Calculated properties

## unsupported 6-cation-layer (100) slab cleaved from ferroelectric o-Hf<sub>0.5</sub>Zr<sub>0.5</sub>O<sub>2</sub> (Pca21), polar axis c, Hf and Zr in alternate planes, with 2 HCl taken up on each face per 26 Å² cell
LDA on r2SCAN+rVV10 geometries results
remark: not checked against measurements
γ<sub>surf</sub> (mean of both faces, relative to the crystal and free HCl at 0 K): -0.38 J m-2
E − E<sub>ref</sub> (ref.: bulk monoclinic P21/c with isolated HCl at 0 K): -58.4 meV per cation
energy of the parent bulk crystal relative to the bulk monoclinic (P21/c) phase: 43.3 meV per cation
ΔE<sub>ads</sub> per HCl vs. the bare slab (exothermic if negative): -1.755 eV

## unsupported 8-cation-layer (101) slab cleaved from ferroelectric o-ZrO<sub>2</sub> (Pca21), polar axis c, with 1 × (OH⁻ added on the positive face and H⁺ added on the negative face) per 37 Å² cell
LDA on r2SCAN+rVV10 geometries results
remark: not checked against measurements
γ<sub>surf</sub> (mean of both faces, relative to the crystal and free H2O at 0 K): 1.31 J m-2
E − E<sub>ref</sub> (ref.: bulk monoclinic P21/c with isolated H<sub>2</sub>O at 0 K): 418.2 meV per cation
energy of the parent bulk crystal relative to the bulk monoclinic (P21/c) phase: 40.1 meV per cation
H<sub>2</sub>O adsorption energy per pair of charges placed on the faces, relative to the clean slab (negative if exothermic): -3.314 eV

## a free-standing (100) film of 6 cation layers cut from monoclinic (P21/c) HfO2, at -1.5% biaxial strain, bare
r2SCAN on r2SCAN+rVV10 geometries results
remark: not checked against measurements
γ<sub>surf</sub> (mean of both faces, relative to the equally strained crystal): 2.01 J m-2
total energy referenced to the zero-strain bulk monoclinic phase (space group P21/c): 580.7 meV per cation
relative energy of the identically strained bulk counterpart (unstrained monoclinic P21/c bulk taken as zero): 27.6 meV per cation
absolute electrostatic potential energy difference between the vacuum regions on either side of the slab: 0.00 eV

## free-standing slab model of the anatase (I41/amd) TiO<sub>2</sub> (110) surface containing 10 cation layers, bare
r2SCAN on r2SCAN+rVV10 geometries results
remark: not checked against measurements
γ<sub>surf</sub> (mean of both faces): 1.32 J m-2
absolute electrostatic potential energy difference between the vacuum regions on either side of the slab: 0.00 eV

## Rh<sub>2</sub>Si(101) surface (space group Pnma), outer planes as cut: Si/Rh/Rh/Si at depths of 0.0/0.4/1.2/1.5 Å, axes: 5.5 × 3.9 × 7.4 Å
r2SCAN+rVV10//rev-vdW-DF2 results
remark: not checked against measurements
γ<sub>surf</sub> (at mid-range chemical potentials): 2.61 J m-2

## free-standing (110) film of 10 cation layers cut from zinc blende (F-43m) AlN, indexed on a 4.4 × 4.4 × 4.4 Å cell, 2×2 cell, with 3 HF taken up on each face per 54 Å² cell
LDA on r2SCAN+rVV10 geometries results
remark: not checked against measurements
γ<sub>surf</sub> (mean of both faces, relative to the crystal and free HF at 0 K): -0.48 J m-2
energy relative to bulk wurtzite (P63mc) and isolated HF at 0 K: -35.3 meV per cation
energy of the crystal that it was cut from relative to the bulk wurtzite (P63mc) phase: 45.3 meV per cation
ΔE<sub>ads</sub> per HF vs. the bare slab (exothermic if negative): -3.443 eV

## Mo (space group Im-3m), (110) surface, unreconstructed
r2SCAN+rVV10 on rescaled PBEsol geometries results
remark: not checked against measurements
γ<sub>surf</sub>: 3.36 J m-2
measured: Mo (Im-3m): mean surface energy = 3 J/m²

## RuAl (space group Pm-3m), Al termination of the (100) surface, unreconstructed
RPBE on rescaled PBEsol geometries results
remark: not checked against measurements
γ<sub>surf</sub> (chemical potentials midway between the pure elements' limits): 1.14 J m-2

## CuAl (space group C2/m), (100) surface, outer planes as cut: Cu/AlCu/Cu/Al at depths of 0.0/1.1/2.2/2.3 Å, axes: 12.1 × 4.1 × 6.9 Å
optB88-vdW//rev-vdW-DF2 results
remark: not checked against measurements
γ<sub>surf</sub> (at mid-range chemical potentials): 1.93 J m-2

## free-standing (0001) film of 6 cation layers cut from layered hexagonal (P63/mmc) GaN, indexed on a 3.3 × 3.3 × 4.7 Å cell, bare
r2SCAN+rVV10 results
remark: not checked against measurements
γ<sub>surf</sub> (mean of both faces): 0.64 J m-2
relative energy (bulk P63mc wurtzite taken as zero): 618.1 meV per cation
energy of the crystal that it was cut from relative to the bulk wurtzite (P63mc) phase: 491.3 meV per cation
absolute electrostatic potential energy difference between the vacuum regions on either side of the slab: 0.01 eV

## NbAl<sub>3</sub>(101) surface (space group I4/mmm), outer planes as cut: Al/Al/Nb/Al at depths of 0.0/0.9/1.8/2.6 Å, axes: 3.8 × 3.8 × 8.6 Å
RPBE//rev-vdW-DF2 results
remark: not checked against measurements
γ<sub>surf</sub> (at mid-range chemical potentials): 1.77 J m-2

## W (space group Im-3m), (3 2 -1) surface, unreconstructed, vicinal to (110)
DFT (PBEsol) results
remark: not checked against measurements
γ<sub>surf</sub>: 3.86 J m-2

## IrSi (space group Pnma), (111) surface, outer planes as cut: Si/Ir/Ir/Si at depths of 0.0/0.8/1.1/1.9 Å, axes: 5.6 × 3.3 × 6.3 Å
rev-vdW-DF2 results
remark: not checked against measurements; the surface reconstructs far from this termination
γ<sub>surf</sub>: 2.41 J m-2

## free-standing (0001)-cut membrane of corundum-structured Al<sub>2</sub>O<sub>3</sub> (R-3c) comprising 8 cationic layers, indexed on a 4.8 × 4.8 × 13.0 Å cell, with 1 H2O taken up on each face per 20 Å² cell
LDA on r2SCAN+rVV10 geometries results
remark: the same calculation in r2SCAN+rVV10 missed its lab check
γ<sub>surf</sub> (mean of both faces, relative to the crystal and free H2O at 0 K): 0.56 J m-2
ΔE<sub>ads</sub> per H<sub>2</sub>O vs. the bare slab (exothermic if negative): -1.781 eV

## Cu (space group Fm-3m), (3 -1 1) free surface, unreconstructed, vicinal to (100)
DFT (PBEsol) results
remark: not checked against measurements
γ<sub>surf</sub>: 1.90 J m-2